DFT results

Within r²SCAN, CdTe (at 3 GPa) is found to have a cell volume per atom of 33.1 Å3/atom. In experiments on CdTe (F-43m) at ambient pressure, the volume is 34.01 Å³/atom (diffraction).